MgZnSeTe (R3m) by DFT (PBEsol) -> density ρ 5.627 g/cc, mean distance to the closest neighbouring atom 2.732 Å, lattice parameter a 3.937 Å, cell length c 19.54 Å, mean bond length between the Mg site and its 6 nearest neighbours 2.842 Å
intermetallic TaWNi6 (P-6m2, hexagonal) by DFT (PBEsol) -> density ρ 12.69 g/cc, mean distance to the closest neighbouring atom 2.500 Å, lattice parameter a 5.046 Å, cell length c 4.254 Å, mean bond length between the Ni site and its 12 nearest neighbours 2.549 Å
rocksalt GdS, (11-20) plane strained biaxially by +3% by DFT (PBEsol) -> density ρ 7.190 g/cc, mean distance to the closest neighbouring atom 2.774 Å, shortest Gd nearest-neighbour distance 2.774 Å, longest center-to-vertex distance in the Gd coordination polyhedron 2.843 Å, ε_⊥ (normal to the (11-20) plane) -2.062 % [experimental value: unstrained GdS (cubic, Fm-3m): density = 7.26 g/cm³]
In (P6/mmm, hexagonal) by DFT (PBE) -> density ρ 6.795 g/cc, mean distance to the closest neighbouring atom 3.101 Å, lattice parameter a 3.232 Å, cell length c 3.101 Å, mean bond length between the In site and its 6 nearest neighbours 3.189 Å [experimental value: In (A6, I4/mmm): density = 7.31 g/cm³ (298 K)]
titanium tantalum tungsten silicide TiTaWSi6 (P2, monoclinic) by r2SCAN meta-GGA -> density ρ 7.715 g/cc, mean distance to the closest neighbouring atom 2.531 Å, lattice parameter a 4.704 Å, b 6.497 Å, cell length c 4.716 Å, conventional-cell β 119.8 degrees
In2NP (R-3m) by DFT (PBEsol) -> density ρ 6.995 g/cc, mean distance to the closest neighbouring atom 2.478 Å, lattice parameter a 3.521 Å, cell length c 18.22 Å, mean bond length between the In site and its 6 nearest neighbours 2.543 Å
mercury tin selenide Hg4SnSe5 (I4/mmm, tetragonal) by DFT (PBEsol) -> density ρ 9.314 g/cc, mean distance to the closest neighbouring atom 2.829 Å, lattice parameter a 4.042 Å, cell length c 28.72 Å, mean bond length between the Hg site and its 6 nearest neighbours 2.866 Å
tantalum molybdenum nitride TaMoN2 (P-6m2, hexagonal) by DFT (PBE) -> density ρ 11.98 g/cc, mean distance to the closest neighbouring atom 2.211 Å, lattice parameter a 2.917 Å, cell length c 5.734 Å, mean bond length between the Mo site and its 6 nearest neighbours 2.211 Å
HfPtS2Se2 (P-3m1, trigonal) by rev-vdW-DF2 -> density ρ 7.426 g/cc, mean distance to the closest neighbouring atom 2.536 Å, lattice parameter a 3.672 Å, cell length c 11.41 Å, mean bond length between the Hf site and its 6 nearest neighbours 2.557 Å
Ti2Si3C5 (R3m) by rev-vdW-DF2 -> density ρ 3.480 g/cc, mean distance to the closest neighbouring atom 1.813 Å, lattice parameter a 2.981 Å, cell length c 44.66 Å, average first-shell bond length around the Ti site 1.969 Å
intermetallic CoNi2Sn6 (I4/mmm, tetragonal) by DFT (PBE) -> density ρ 8.002 g/cc, mean distance to the closest neighbouring atom 2.702 Å, lattice parameter a 4.433 Å, cell length c 18.76 Å, average first-shell bond length around the Sn site 2.921 Å
cadmium lanthanum scandium oxide CdLaScO4 (I4mm, tetragonal) by DFT (PBEsol) -> density ρ 6.021 g/cc, mean distance to the closest neighbouring atom 2.028 Å, lattice parameter a 4.088 Å, cell length c 11.89 Å, mean bond length between the Cd site and its 5 nearest neighbours 2.156 Å
intermetallic AgPt (P-6m2, hexagonal) by DFT (PBEsol) -> density ρ 16.08 g/cc, mean distance to the closest neighbouring atom 2.757 Å, lattice parameter a 2.757 Å, cell length c 4.753 Å, mean bond length between the Pt site and its 12 nearest neighbours 2.809 Å
TaVN2 (P-6m2), P-6m2 order with 33% unlike pairs by r2SCAN meta-GGA -> density ρ 9.489 g/cc, mean distance to the closest neighbouring atom 2.006 Å, lattice parameter a 3.539 Å, cell length c 12.58 Å
2H-LiNbS2 by DFT (PBEsol) -> density ρ 4.434 g/cc, mean distance to the closest neighbouring atom 2.489 Å, lattice parameter a 3.329 Å, cell length c 12.80 Å, mean bond length between the Li site and its 14 nearest neighbours 2.965 Å [experimental value: a = 3.331, c = 12.9 Å (diffraction)]
cadmium lead telluride CdPbTe2 (P3m1, trigonal) by DFT (PBEsol) -> density ρ 6.043 g/cc, mean distance to the closest neighbouring atom 2.881 Å, lattice parameter a 4.584 Å, cell length c 8.680 Å, mean bond length between the Pb site and its 4 nearest neighbours 3.134 Å
tin selenide SnSe (P4/nmm, tetragonal) by rev-vdW-DF2 -> density ρ 5.969 g/cc, mean distance to the closest neighbouring atom 2.890 Å, lattice parameter a 5.155 Å, cell length c 4.139 Å, mean bond length between the Se site and its 4 nearest neighbours 2.890 Å [experimental value: SnSe (orthorhombic, Pnma): density = 6.18 g/cm³]
ScIn2YN4 (P3m1) by DFT (PBEsol) -> density ρ 5.609 g/cc, mean distance to the closest neighbouring atom 2.140 Å, lattice parameter a 3.645 Å, cell length c 10.79 Å, mean bond length between the Y site and its 4 nearest neighbours 2.219 Å
AuSbSe2 (P3m1, trigonal) by DFT (PBEsol) -> density ρ 6.942 g/cc, mean distance to the closest neighbouring atom 2.580 Å, lattice parameter a 4.635 Å, cell length c 6.127 Å, mean bond length between the Sb site and its 4 nearest neighbours 2.682 Å
Hg2PbSeTe2 (Imm2, orthorhombic) by r2SCAN meta-GGA -> density ρ 7.023 g/cc, mean distance to the closest neighbouring atom 2.827 Å, lattice parameter a 4.618 Å, b 4.757 Å, cell length c 20.29 Å, mean bond length between the Hg site and its 4 nearest neighbours 2.819 Å
tungsten phosphide WP (P-6m2, hexagonal) by DFT (PBEsol) -> density ρ 12.51 g/cc, mean distance to the closest neighbouring atom 2.446 Å, lattice parameter a 3.212 Å, cell length c 3.190 Å, mean bond length between the P site and its 6 nearest neighbours 2.446 Å [experimental value: WP (Pnma): density = 12.365 g/cm³ (X-ray)]
CHfNSi (P4/mmm, tetragonal) by DFT (PBE) -> density ρ 8.781 g/cc, mean distance to the closest neighbouring atom 2.159 Å, lattice parameter a 3.054 Å, cell length c 4.717 Å, mean bond length between the Si site and its 6 nearest neighbours 2.226 Å
BeS2TeZn2 (Imm2, orthorhombic) by DFT (PBE) -> density ρ 4.372 g/cc, mean distance to the closest neighbouring atom 2.328 Å, lattice parameter a 3.875 Å, b 3.919 Å, cell length c 16.58 Å, mean bond length between the Be site and its 4 nearest neighbours 2.323 Å
barium selenide BaSe (P63/mmc, hexagonal), at 0.5 GPa, starting from the P63/mmc structure by r2SCAN meta-GGA -> density ρ 4.980 g/cc, mean distance to the closest neighbouring atom 3.309 Å, min. NN distance for Ba 3.309 Å [experimental value: BaSe (cubic, Fm-3m) at ambient pressure: density = 5.02 g/cm³ (298 K)]
scandium niobium oxide ScNbO4 (P-4m2, tetragonal) by r2SCAN meta-GGA -> density ρ 5.290 g/cc, mean distance to the closest neighbouring atom 2.006 Å, lattice parameter a 3.492 Å, cell length c 5.197 Å, mean bond length between the Sc site and its 4 nearest neighbours 2.044 Å
scandium aluminum nitride Sc2AlN3 (Immm, orthorhombic) by DFT (PBE) -> density ρ 4.147 g/cc, mean distance to the closest neighbouring atom 2.141 Å, lattice parameter a 3.085 Å, b 4.466 Å, cell length c 9.236 Å, mean bond length between the Al site and its 6 nearest neighbours 2.149 Å
potassium copper mercury iodide KCuHgI4 (P222, orthorhombic) by DFT (PBE) -> density ρ 4.006 g/cc, mean distance to the closest neighbouring atom 2.799 Å, lattice parameter a 6.371 Å, b 6.416 Å, cell length c 8.224 Å, mean bond length between the K site and its 4 nearest neighbours 3.455 Å
calcium indium germanide Ca2InGe (Fmmm, orthorhombic) by DFT (PBE) -> density ρ 4.266 g/cc, mean distance to the closest neighbouring atom 3.084 Å, lattice parameter a 8.634 Å, b 9.732 Å, cell length c 9.916 Å, mean bond length between the In site and its 10 nearest neighbours 3.236 Å
GeTiO3 (R-3) by DFT (PBE) -> density ρ 3.570 g/cc, mean distance to the closest neighbouring atom 1.920 Å, lattice parameter a 5.043 Å, cell length c 21.35 Å, mean bond length between the Ge site and its 6 nearest neighbours 2.721 Å
C2N2SrTe2 (C2/c, monoclinic) by r2SCAN meta-GGA -> density ρ 3.885 g/cc, mean distance to the closest neighbouring atom 1.633 Å, lattice parameter a 11.24 Å, b 7.071 Å, cell length c 8.496 Å, conventional-cell β 90.70 degrees
GeMg2Se3 (P-3m1, trigonal) by DFT (PBE) -> density ρ 4.566 g/cc, mean distance to the closest neighbouring atom 2.776 Å, lattice parameter a 3.945 Å, cell length c 9.661 Å, mean bond length between the Ge site and its 6 nearest neighbours 2.836 Å
B2N3Sc (Cmcm, orthorhombic) by rev-vdW-DF2 -> density ρ 3.159 g/cc, mean distance to the closest neighbouring atom 1.541 Å, lattice parameter a 2.703 Å, b 15.76 Å, cell length c 5.361 Å, mean bond length between the Sc site and its 3 nearest neighbours 2.018 Å